First-principles data

At the SevenNet-0 (machine-learned potential) level, In5P2BiSb2 (R3m) shows a G_VRH of 11.55 GPa, an E_VRH of 31.36 GPa, a c11 of 49.56 GPa, a c12 of 28.65 GPa, a c13 of 28.81 GPa and a c33 of 61.45 GPa.
According to PBEsol+DMFT, Ag2CuAlSe4 (#82) has a largest screened d-shell local moment in the paramagnetic phase of 0.025 μB, a largest unscreened (instantaneous) d-shell local moment of 0.401 μB and a quasiparticle mass enhancement of 1.004.
According to DFT-PBEsol, Pd5Ni (C2/m) (on the lattice of Pd5Au) has a total magnetic moment per atom of 0.46 Bohr magnetons per atom.
According to MACE-MPA-0+D3(BJ) (machine-learned potential), Cs2HfBr5I (I4mm) (-2% biaxial strain in the (110) plane) has a V/N of 36.3 Å3/atom.
At the GFN1-xTB (tight binding) level, rutile titanium dioxide (#136) shows a V/N of 9.3 Å3/atom. When TiO2 (P42/mnm) is measured, the volume is 10.41 Å³/atom (diffraction).
According to TPSS, In2B2PSb3 (P-4m2) has a computed band gap E_g of 0.00 eV.
At the DFT-r2SCAN level, InGa3Al3As7 (#160) shows a V/N of 23.6 Å3/atom.
At the M11 level, Pb3ZnSSe3 (#38) (at 1 GPa) shows a computed band gap E_g of 5.12 eV.
At the DFT-PBEsol level, Nb3Cr5C4 (#99) (spins alternating (110) planes) shows a total magnetic moment per atom of 0.00 Bohr magnetons per atom.
According to DFT-r2SCAN, Au6In5 (#12) has a computed band gap E_g of 0.00 eV.
At the AM05 level, KHCl2 (#166) (on the lattice of KHBr2) shows a c33 of 13.30 GPa, a c44 of 1.83 GPa, a polycrystalline Poisson's ratio ν (Hill average) of 0.205, a longitudinal wave velocity of the polycrystalline aggregate of 2.289 km/s, a shear sound speed (polycrystalline) of 1.395 km/s and a θ_D from the mean sound velocity of 136.5 K.
According to DFT-PBEsol, ordered Sn0.75Ge0.25Te (#13) (+3% uniaxial strain along [001]) has an energy difference ΔE with respect to the unstrained lattice of 3.603 meV atom⁻¹ and a stress along the uniaxial loading direction (positive for tension) of 1.517 GPa.
According to DFT-r2SCAN, Zn3Hg2S4Te (Imm2) (+1.6% biaxial strain in the (001) plane, other dimensions held) has an energy difference ΔE with respect to the unstrained lattice of 4.769 meV atom⁻¹ and an avg. in-plane stress (+ = tension) of 2.046 GPa.
At the DFT-HSE06 level, Au6CdPb (Pmm2) shows a θ_D from the mean sound velocity of 119.7 K.
At the PET-MAD-S 1.6 (machine-learned potential) level, K2HgF6 (Fm-3m) shows a heat of formation of -1.97 eV/atom.
At the DFT-PBEsol level, Cu5AuAg2In6Sn2 (Fmm2) (-1.2% biaxial strain in the (010) plane) shows a V/N of 18.4 Å3/atom.
According to DFT-PBEsol, TiNbC2 (#123) has a mean density of states in a window of roughly ±0.2 eV centred on E_F of 0.319 states/eV per atom and an average Fermi velocity of 6.428 10⁵ m/s.
According to DFT-HSE06, LaNiO3 (#167) (+1.2% uniaxial strain along [1-100]) has a V/N of 11.0 Å3/atom. In experiments on unstrained LaNiO3 (R-3c), the volume is 11.30 Å³/atom (diffraction).
At the rVV10 level, C5H5BrNO4Re (#2) (at 3 GPa) shows a minimum optical phonon frequency ω_min at the Γ point (imaginary modes negative) of 31.55 cm-1.
At the SevenNet-l3i5 (machine-learned potential) level, BaSr2AlO4F (#140) (-0.8% biaxial strain in the (110) plane) shows a V/N of 15.2 Å3/atom.
According to DFT-HSE06, ordered Cd0.25Hg0.75S (#215) (on the lattice of MgHg3S4) has a mean nearest-neighbor separation of 2.530 Å and an average nearest-neighbor distance at the 4-coordinate Cd site of 2.524 Å.
According to M05, K2MgZrSe3S (P1) has a computed band gap E_g of 2.69 eV.
At the r²SCAN+rVV10 level, Lu3ScGe4 (#8) (+2% biaxial strain in the (010) plane) shows a mean density of states in a window of roughly ±0.2 eV centred on E_F of 0.405 states/eV per atom, an energy difference ΔE with respect to the unstrained lattice of 10.11 meV atom⁻¹ and an avg. in-plane stress (+ = tension) of 3.832 GPa.
At the TASK level, In7N3Sb2As2 (#1) shows a computed band gap E_g of 0.00 eV.
At the r²SCAN+SOC level, ordered Nb0.8Ta0.2C (#87) shows a heat of formation of -0.70 eV/atom.
At the optB88-vdW level, L12 Ni3Sn (Pm-3m) shows a V/N of 13.0 Å3/atom. In the lab, it shows a volume of 13.03 Å³/atom (diffraction).
At the HSE12 level, NbCu2 (#227) shows a c44 of 37.04 GPa, a largest on-site spin moment of 1.216 μB, a polycrystalline Poisson's ratio ν (Hill average) of 0.358, a longitudinal wave velocity of the polycrystalline aggregate of 5.096 km/s, a shear sound speed (polycrystalline) of 2.396 km/s and a θ_D from the mean sound velocity of 333.6 K.
According to DFT-PBEsol, TaTiNbW4Cr (#166) (R-3m order with 0% unlike pairs) has a V/N of 15.6 Å3/atom.
According to TASK, calcium stannate (CaSnO3) (#127) (on the lattice of CaZrO3) has an electron effective mass of 0.32 mₑ.
According to vdW-DF-C09, PdNO2F6 (#65) has a mean density of states in a window of roughly ±0.2 eV centred on E_F of 0.700 states/eV per atom, a spin polarization near the Fermi level of -45.61 % and a largest on-site spin moment of 0.313 μB.
According to DFT-PBEsol, HfCoSn (#189) has a V/N of 16.7 Å3/atom.
At the rVV10 level, C34H42N6NiS4 (#2) (at 2 GPa) (remark: doubtful: the cell isn't fully relaxed; without LO-TO splitting) shows a highest Γ-point phonon frequency of 3164 cm-1.